Calculated properties

## cotunnite (lead dichloride)
SCAN results
calculated min. direct gap: 4.280 eV
experiment: band gap = 4.86 eV (orthorhombic, 5 K, from n=1 and n=2 excitons, assumed hydrogenic, exciton series)

## ordered MoS₀.₅Se₁.₅, nanosheet, under an in-plane biaxial strain of +1.6%
DFT (r2SCAN) results
harmonic mean of the directional hole effective masses: 2.471 m₀
energy relative to the unstrained structure: 6.960 meV per atom
average in-plane stress σ2D (+ tensile, − compressive): 2.296 N/m

## 4H-carborundum, at a pressure of 3 GPa
HSE06+D3(BJ) results
calculated band gap: 3.17 eV
experiment: SiC (4H, P63mc) at ambient pressure: band gap = 3.25 eV (298 K)

## Sr₂HfSnO₆ (strontium hafnium tin oxide) (space group Fm-3m), at a pressure of 6 GPa
optB88-vdW results
harmonic mean of the directional hole effective masses: 1.194 m₀

## beta-lithium aluminide (space group Fd-3m), at a pressure of 7.5 GPa
DFT (PBE) results
density of states within about 0.2 eV of the Fermi energy: 0.161 states/eV per atom
Fermi-surface average of vF: 5.314 10⁵ m/s

## ScNaF4 (space group R-3m)
SevenNet-0 (machine-learned potential) results
bulk elastic modulus: 61 GPa

## ZnSe (zinc(II) selenide) (space group P6₃mc), in the ZnS lattice
HSE06@PBE results
calculated min. direct gap: 3.120 eV
experiment: unstrained ZnSe (P63mc): band gap = 2.87 eV (single crystal, 15 K, optical transmission)

## SnPbSe2 (space group R-3m), -3.6% biaxial strain in the (10-10) plane
PET-MAD-S 1.6 (machine-learned potential) results
volume per atom: 27.6 A^3/atom